First-principles data

compound  space group  system  functional  result  measured
L12 MnNi₃  -  uniaxial [110] strain of +2%, laterally clamped  rVV10+SOC  density of states within about 0.2 eV of the Fermi level 1.043 states/eV per atom; largest spin moment on one atom 3.165 μB; largest orbital moment on one atom, in size 0.029 μB  unstrained MnNi3 (Pm-3m): ordered moment 3.5 μB (for Mn, neutron diffraction)
Na₂IrNi  R3m, #160  -  r2SCAN+D3(BJ)  density of states within about 0.2 eV of the Fermi level 0.645 states/eV per atom; mean Fermi velocity 2.067 10⁵ m/s; spin polarisation near the Fermi level -68.63 %; largest spin moment on one atom 0.768 μB  -